Calculated properties

GGA-PBE predicts that B20 MnSi has an electronic density of states near the Fermi level (within about 0.2 eV) of 0.618 states/eV per atom, a degree of spin polarisation around E_F of -51.83 % and a max. atomic spin moment m_s of 0.995 Bohr magnetons. As measured, MnSi (P213) has an ordered moment of 0.4 μB (cubic B20, for Mn, 0 K). HSE06@PBE predicts that the (11-20) surface of SrFCl (space group P63/mmc) (8.2 Å film) has an ionization potential of 8.0 eV. r²SCAN+rVV10 predicts that a sheet of 1T-CrTe2 (space group P-3m1) (1 layer) has a net spin moment of 0.8 μB per atom. GGA-PBE gives Al3As2P (space group Imm2) an a-axis lattice constant of 4.004 Å, a b-axis lattice constant of 12.01 Å and a lattice constant c of 5.656 Å. DFT-LDA predicts that a neutral Li vacancy (next to 6 Cl) in Li5Cl4Br (space group I4/mmm) (50-atom cell, from the pure elements) (remark: doubtful: it includes the strain energy of another functional's geometry) has a ΔE_f of 5.0 eV. MACE-MPA-0 (machine-learned potential) gives Ta3MoGe4Si4 (space group I4mm) a formation energy from the elements of -0.3 eV per atom. GGA-PBE predicts that AlGa7N8 (space group F-43m) has a formation energy from the elements of -0.6 eV per atom. MACE-MPA-0+D3(BJ) (machine-learned potential) gives an atomically thin sheet of Ga2SeTe (space group R3m) (1-layer) a cleavage energy of 0.4 J m⁻². GGA-PBE predicts that a gallium dopant on a germanium site in GeSi5 (space group Imm2) (sublattice concentration 1/5) has an a-axis lattice constant of 3.899 Å, a b-axis lattice constant of 11.71 Å, a lattice constant c of 5.535 Å, an average distance from the dopant site to its 4 nearest neighbors of 2.429 Å and a volume change per atom of 0.187 %. GGA-PBEsol predicts that a neutral vacancy on the germanium sublattice in β-Ge3N4 (supercell of 28 atoms, under nitrogen-rich conditions) has a ΔE_f of 9.0 eV. rev-vdW-DF2 gives an atomically thin sheet of Ge2SSe (space group P21/m) (1-layer) an effective mass of electrons of 0.28 m_e. vdW-DF2 gives the (100) facet of BaFPZn (space group P4/nmm) (4.2 Å slab) an ionization potential of 4.0 eV. DFT-LDA predicts that an atomically thin sheet of Br3Cr (space group R-3) (1-layer) has an EA of 5.0 eV. r²SCAN predicts that a neutral Sn vacancy in ZnSnP2 (space group P-4m2) (32-atom cell) (remark: doubtful: the moment doesn't fit the electron count, so bands are partly filled on this k-mesh) has a total spin moment per cell of 2.881 Bohr magnetons and a max. atomic spin moment m_s of 0.273 Bohr magnetons. GGA-PBEsol gives AgTi2Zn (space group P4/mmm) a formation energy from the elements of -0.1 eV per atom. GGA-PBE gives a tungsten dopant on a hafnium site in GaHf2Sb3 (space group P-4m2) (25% W doping) an electronic density of states near the Fermi level (within about 0.4 eV) of 0.394 states/eV per atom. r²SCAN predicts that Nb substituting for Hf (site 1 of 4) in Hf4ZrTiN6 (space group Cm) (25% Nb) has an electronic density of states near the Fermi level (within about 0.4 eV) of 0.329 states/eV per atom. PBE0@PBE predicts that a neutral vacancy on the magnesium sublattice in ClMg2N (space group R-3m) (28-atom supercell) has a calculated largest E_g near the Fermi energy of 2.994 eV, a calculated gap between the highest occupied and lowest unoccupied levels of 1.304 eV, a total spin moment per cell of 2 Bohr magnetons and a max. atomic spin moment m_s of 0.155 Bohr magnetons. r²SCAN gives an atomically thin sheet of S3SeTaW (remark: doubtful) an electron work function of 5.7 eV. GGA-PBE gives a neutral Ti vacancy in HfTiO4 (space group Pmn21) (24-atom cell) a total spin moment per cell of 2 Bohr magnetons and a max. atomic spin moment m_s of 0.703 Bohr magnetons. revTPSS gives the (110) surface of rock-salt PbSe (space group Fm-3m) (6.6 Å film) a calculated band gap of 0.0 eV. Measurements on bulk PbSe (NaCl type, Fm-3m) find a band gap of 0.26 eV (at L). PET-OMAD-S (machine-learned potential) gives the (110) facet of Ga2ScZr (space group Pmmm) (7.2 Å slab) a specific surface energy of 1.4 J m⁻². GGA-PBEsol gives an oxygen dopant on a nitrogen site (next to 2 Hf, 2 Ti and 2 Zr) in HfN2TiZr2 (space group Amm2) (sublattice concentration 1/8) a substitution energy E_sub of -1.4 eV. r²SCAN predicts that AlGa2Sb3 (space group I-4m2) has an average volume per atom of 29 Å³ per atom.